ordered In0.5Ga0.5N (Cm, no. 8) by DFT (PBEsol) (remark: without LO-TO splitting) => highest zone-center phonon frequency 638 cm-1
Cu10InSn (C2/m, no. 12) by r2SCAN meta-GGA => lattice constant a 7.740 Å, lattice constant b 7.699 Å, lattice constant c 5.611 Å, density 9.187 g/cm³, mean distance to the nearest neighbour 2.546 Å, β of the conventional cell 110.0 °
alpha-silicon nitride, +3% biaxial strain parallel to (11-20) by HSE06 hybrid DFT => calculated smallest direct gap 6.143 eV; vs measured: unstrained Si3N4 (P31c): optical gap = 5.6 eV (powder, diffuse reflectance edge)
MgCd2WO6 (R3, no. 146) by PET-MAD-S 1.6 (machine-learned potential) => volume 11.6 Å³/atom
AgZnHgI5 (P1, no. 1) by AM05+U => calculated band gap 1.79 eV
strontium hexafluorotitanate (R-3m, no. 166), -0.75% biaxial strain parallel to (0001) by r2SCAN meta-GGA => lowest optical phonon at the zone centre (negative if imaginary) -55.94 cm⁻¹, mean electronic relative permittivity 2.533, long-wavelength refractive index (mean over directions) 1.592, birefringence (extraordinary less ordinary index) 0.039
ZrAl (P4/mmm, no. 123) by BEEF-vdW => volume 19.3 Å³/atom
Ba2AlBiO6 (Fm-3m) by DFT (PBEsol) => lowest optical phonon at the zone centre (negative if imaginary) 84.04 cm⁻¹
Cs2LiAuF6 (I4/mmm, no. 139), +6.75% [110]/[001] shear strain by DFT (PBEsol) (remark: without LO-TO splitting) => highest zone-center phonon frequency 587 cm-1
B3N2P (I-4m2, no. 119), -0.75% biaxial strain parallel to (110) by DD-r²SCANH => calculated band gap 2.35 eV
Ba3CaTe4 (Cmmm) by r²SCAN0 => calculated band gap 3.16 eV
Ba2AgAuAs2 (P-6m2) by OFR2 => volume 26.7 Å³/atom
tantalum diselenide (R-3m, no. 166), +2% biaxial strain parallel to (0001) by rVV10 => calculated band gap 0.00 eV; vs measured: unstrained TaSe2 (phase not stated): band gap = 0 eV (a metal, no gap)
TlAlS2 (I-4m2), on the lattice of KAlS2 by HSE06 hybrid DFT => calculated band gap 2.28 eV
CaTiIrIn (F-43m, no. 216) by DFT (PBEsol) => volume 17.8 Å³/atom
SrEuIr4Ge4 (Cmmm) by HSE06 hybrid DFT => net magnetic moment 0.70 μB/atom
tellurium (R-3, no. 148), pressurized to 1 GPa by HSE06 hybrid DFT => lowest optical phonon at the zone centre (negative if imaginary) 64.61 cm⁻¹
zinc silicate (I-42m, no. 121) by LDA+U => volume 11.1 Å³/atom; vs measured: Zn2SiO4 (R-3): volume = 12.46 Å³/atom (diffraction)
YScCu2O2Te2 (P4mm, no. 99) by r²SCAN+D3(BJ)-ATM => lowest optical phonon at the zone centre (negative if imaginary) 51.46 cm⁻¹, mean electronic relative permittivity 9.276, long-wavelength refractive index (mean over directions) 3.046
RbSrMgIn (F-43m, no. 216), at the lattice parameters of BaSrMgIn by DFT-LDA => density of states within about 0.2 eV of the Fermi level 0.935 states/eV per atom, mean Fermi velocity 3.907 10⁵ m/s
columbite titanium dioxide by GFN1-xTB (tight binding) => volume 9.2 Å³/atom; vs measured: TiO2 (P42/mnm): volume = 10.38 Å³/atom (diffraction)
ordered MnAs1.5P2.5 (P1, no. 1) by PET-OMat-S (machine-learned potential) => formation energy -0.23 eV/atom
ZrCoGe2Si2 (R3m, no. 160) by SevenNet-l3i5 (machine-learned potential) => lowest optical phonon at the zone centre (negative if imaginary) 106.7 cm⁻¹
Sr2OsRuFe2Si4 (C222, no. 21) by r²SCAN+rVV10 (remark: not the ground state) => net magnetic moment 0.43 μB/atom